DFT results

crystal	symmetry	case	functional	remark	theoretical band gap [eV]	measured
K₂S₃ (dipotassium trisulfide)	Pnma	-	LDA	-	1.04	-
MoSSe	P-6m2	P-6m2-ordered, unlike-pair fraction 30%	HSE06@PBE	-	1.20	MoSSe (P3m1): band gap = 1.96 eV (film, 1 layer, 13 K, scanning tunnelling spectroscopy)
CuGaCr₂Se₆	R3	-	HSE06	-	0.00	-
GaIn5N6	P-6m2	-	HSE06	-	0.74	-
La4N2Se3	Pnnm	on the lattice of La4N2S3	PBE	-	1.01	-
ZrO₂ (zirconium(IV) oxide)	P4₂/nmc	uniaxial [110] strain of -2.25%	PBE	-	4.09	unstrained ZrO2 (tetragonal, P42/nmc): band gap = 5.8 eV
ordered Hf₀.₅Zr₀.₅O₂	P-4m2	-	HSE06@PBE	-	6.27	-
ordered Ge₀.₅Si₀.₅O₂	C2	-	HSE06@PBE	-	6.28	-
wurtzite gallium(III) antimonide	-	-	PBE+D3(BJ)	doubtful: the gap is so narrow that the bands may be crossed or inverted	0.06	GaSb (P63mc): band gap = 0.84 eV (nanostructure, monochromated valence EELS onset)
SrV₂C₂	P4mm	spin polarization neglected	PW91	-	0.00	-
BiSbS₃	C2	+2% (001) biaxial strain	HSE06@PBE	-	1.46	-
MgZn5O6	Cm	-	PBE0@PBE	-	3.53	-
Sb2S2Te	I4/mmm	at 4.5 GPa	r²SCAN	-	0.00	-
Ga₂AlBN₄	Pm	-3% (001) biaxial strain	LDA	-	2.07	-
marshite (copper monoiodide)	-	-	PBE	-	1.08	band gap = 2.95 eV (298 K)
FeB-type TiSi	Pnma	+3.6% shear strain between [100] and [010]	r²SCAN	-	0.00	unstrained TiSi (Pnma): band gap = 0 eV (metallic, no gap)
ordered Ga₀.₅In₀.₅N	Pm	-	PBEsol	-	0.43	Ga0.5In0.5N (alloy, wurtzite, P63mc): band gap = 1.75 eV (film, 295 K, optical absorption)
CuAgO	F-43m	-	PBE	-	0.00	-
ordered Cd₀.₅Zn₀.₅O	P3m1	+2% (0001) biaxial strain	GW (G₀W₀@PBE)	-	0.60	-
Bi₂FeAlO₆	R3	ε = +2.4% along [1-100], all other strain components zero	PBE	not the ground state	0.95	-
In8As5Sb3	Cm	-	PBE	-	0.00	-
ordered Mg₀.₅Zn₀.₅O	P4/mmm	uniaxial [110] strain of -0.8%	HSE06@PBE	-	3.28	Mg0.5Zn0.5O (alloy, P63mc): band gap = 4.5 eV (film)
antifluorite dipotassium monoxide	-	-	PBE0	-	3.65	-
ordered K₀.₈Na₀.₂Cl	C2/m	+1% (001) biaxial strain	HSE06@PBE	-	6.22	-